Calculated properties

- Sc2SeS2(131) surface (space group C2/m): r2SCAN+rVV10 ionisation energy I at the semilocal level 5.45 eV, depth of the conduction band minimum below the vacuum level in semilocal DFT 4.56 eV
- +3% strained C-terminated 3C-SiC(111) surface functionalized with ⅔ NC and ⅓ P: DFT-PBEsol (remark: counted from the hydrogen-terminated face) change in surface stress -5.20 N/m
- Th2Ru2Al (space group C2/c): BEEF-vdW cell volume per atom 21.9 Å^3/atom
- Sr6Ni4Ga2O17 (space group Cc), without spin polarization: r2SCAN+U ΔE_f -2.08 eV atom⁻¹
- Si: the Si(001) surface with 1 B and 3 Ge added, and 1 Si removed, structure 33b23a: DFT-r2SCAN total energy change from the initial state -2.34 eV
- 4-nm-thick Al1Ga17In18N36 containing Ca–P pairs: VASP (PBE+U) trap energy E_T − E_V 0.8002 eV, log₁₀ τ_SRH -8.05 s, IQE at 1000 A/cm² 32.3 %
- Li2CdSnSe4 (space group Pmn21): DFT-HSE06 calculated direct band gap 2.31 eV; vs experiment: Li2CdSnSe4 (Pna21): band gap = 2.2 eV (powder, diffuse reflectance)
- kyawthuite (BiSbO4) (space group C2/c): optB86b-vdW net spin moment 0.00 Bohr magnetons per atom